Calculations on the (110) surface of Li3Ba3Lu2ScO9 (C2221) with r2SCAN+rVV10 yield a depth of the valence band maximum below the vacuum level in semilocal DFT of 3.80 eV and a semi-local DFT electron affinity (EA) of 0.58 eV. Calculations on Hf2CoBi (No. 129) with r2SCAN meta-GGA (remark: the magnetic order is undecided) yield a net spin moment of 0.24 Bohr magnetons per atom. With r2SCAN meta-GGA, we obtain for Fe4Ni3Pt2 (No. 139) an E_form of -0.13 eV/atom. Calculations on Sc5Pt26Bi10 (I4) with r2SCAN meta-GGA yield a crystallographic density D_x of 14.38 g/cc, an energy above the convex hull of competing phases of 10 meV/atom, an E_coh of 5.33 eV/atom and a density of states at the Fermi energy of 0.41 per eV per atom. With HSE06 hybrid DFT, we obtain for TeSe2O6 (No. 14) a computed smallest direct gap of 2.98 eV, a computed band gap including spin-orbit coupling of 2.78 eV, a crystallographic density D_x of 4.16 g/cc and an energy above the convex hull of competing phases of 64 meV/atom. Calculations on K4SnF3 (I-43m) with HSE06 hybrid DFT yield a computed smallest direct gap of 2.77 eV and a computed band gap including spin-orbit coupling of 2.73 eV. With r2SCAN+rVV10, we obtain for an Ag11GaMoAs3Se16(10-1) slab (No. 6) (remark: perhaps lowered by a distortion) a specific surface energy of 0.36 J/m². With r2SCAN meta-GGA, we obtain for a CoGa2Al6(10-12) slab (No. 189) (no spin) a specific surface energy of 1.01 J/m². Calculations on a Nb5WOs2(11-23) slab (No. 166) with r2SCAN meta-GGA yield a WF of 4.01 eV. Calculations on MoNF (No. 51) with r2SCAN meta-GGA yield a bulk elastic modulus of 234 GPa. With r2SCAN meta-GGA, we obtain for Sc2CuAu (No. 225) a net spin moment of 0.00 Bohr magnetons per atom. Calculations on ScZr2Ga (No. 123) with r2SCAN meta-GGA yield a bulk elastic modulus of 86 GPa. With r2SCAN meta-GGA, we obtain for a Sc2FeRu2Al(021) slab (No. 63) a specific surface energy of 2.02 J/m². With r2SCAN meta-GGA, we obtain for La16ThScZn18Si18 (No. 174) (remark: the magnetic order is undecided) a maximum local magnetic moment of 0.09 μB, a net magnetization of 0.02 T and an absolute value of the spin polarization at E_F of 8 %. With r2SCAN meta-GGA, we obtain for MgPd6In5 (No. 65) a V/N of 17.2 Å3/atom. Calculations on a VRu4Ge3(110) slab (No. 229) (slab: large) with r2SCAN meta-GGA yield an E_ads(C) from r2SCAN of 2.10 eV, an E_ads(O) from r2SCAN of -1.23 eV and an E_ads(C) − E_ads(O) (r2SCAN) of 3.33 eV. Calculations on CsVS3 (No. 71) with HSE06 hybrid DFT yield a computed energy band gap of 1.47 eV. With r2SCAN meta-GGA, we obtain for Cu24Al7Pb (No. 225) an E_form of -0.11 eV/atom. Calculations on AgPt3F18 (No. 148) with r2SCAN meta-GGA (remark: the magnetic order is undecided) yield a net spin moment of 0.23 Bohr magnetons per atom. With r2SCAN meta-GGA, we obtain for Pt3AuS4 (No. 65) an E_form of -0.40 eV/atom. As measured, Li2C2 (Immm) has a bulk modulus of 39 GPa (powder, synchrotron XRD in a diamond anvil cell). With r2SCAN+rVV10, we obtain for Li2C2 (No. 71) a bulk elastic modulus of 45 GPa. With r2SCAN+rVV10, we obtain for PbZn4SnO4 (No. 1) a V/N of 15.5 Å3/atom. With r2SCAN+U, we obtain for Ba4Cu3O6(SeO3) (No. 160) an E_form of -1.89 eV/atom. Calculations on Ba2CrS4 (I4/mmm) with r2SCAN meta-GGA yield a maximum local magnetic moment of 2.51 μB, a net magnetization of 0.00 T, an absolute value of the spin polarization at E_F of 0.00 % and a FM stabilisation energy against the most favourable competing order of -6 meV per magnetic atom.